Computed values

At the optB88-vdW level, chalcopyrite cadmium tin arsenide in I-42d shows a theoretical electronic band gap of 0.00 eV. Experiment gives it a band gap of 0.22 eV (polycrystal, 98% dense, thermal activation of high-temperature resistivity).
According to RPBE, brucite (magnesium hydroxide) (remark: it relaxed far from the starting structure; of the electrons alone, at long wavelengths) has an index of refraction of 1.49 and a refractive index anisotropy (Δn) of 0.0362. As measured, it has a refractive index of 1.559 (brucite, at 589 nm) and a size of the birefringence of 0.02 (brucite, at 589 nm, uniaxial positive).